Simulation summary

formula; symmetry; case; method; result; measured
Co2FeHf2; Immm; -; PBEsol+DMFT; "max. long-lived d moment (PM state) 1.460 μB; maximum short-time (τ = 0) d-shell moment 2.159 μB"; -
Sn3TiS4Se4; Pm; uniaxial strain ∥ [010]: +3%; TM; DOS within ~0.4 eV of E_F 0.257 states/eV per atom; -
NbMnNi2; I4/mmm; on the lattice of MoMnNi2; MACE-MPA-0 (machine-learned potential); bulk modulus K 208 GPa; -
Cu3Ta2; I4/mmm; -; HSE06; calculated band gap 0.00 eV; -
AlScCs2F4Cl4; I4/mmm; -; PET-MAD-S 1.6 (machine-learned potential); bulk modulus K 49 GPa; -
Al8N4P2SbAs; Cm; -; HSE06; formation energy -0.68 eV atom⁻¹; -
CuZr; Pm-3m; -; rev-vdW-DF2; "DOS within ~0.2 eV of E_F 1.334 states/eV per atom; mean Fermi velocity ⟨v_F⟩ 3.154 10⁵ m/s"; -
CaCu5-type Ni5La; P6/mmm; -; PBEsol; "D_calc 8.751 g cm⁻³; mean nearest-neighbour distance 2.490 Å; lattice constant a 4.915 Å; c 3.922 Å; average La-site bond length (18 nearest neighbors) 3.042 Å"; density = 8.3 g/cm³, a = 5.023, c = 3.983 Å (CaCu5 type)
In4GaPAs4; Imm2; -; vdW-DF2; formation energy -0.23 eV atom⁻¹; -
α-Mg2C3; -; -; r2SCAN; "lattice constant a 5.259 Å; lattice parameter b 6.392 Å; c 3.711 Å; D_calc 2.253 g cm⁻³; mean nearest-neighbour distance 1.670 Å"; a = 5.279 Å (powder X-ray diffraction, on the paper's own axes), density = 2.204 g/cm³ (X-ray)
VTiZr2S8; P-3m1; at 1 GPa; LDA; highest spin moment of any atom 1.027 μB; -
NbHfO4; Pc; -; SevenNet-0 (machine-learned potential); lowest q = 0 optical phonon frequency ν_opt (minus sign if imaginary) 74.22 cm⁻¹; -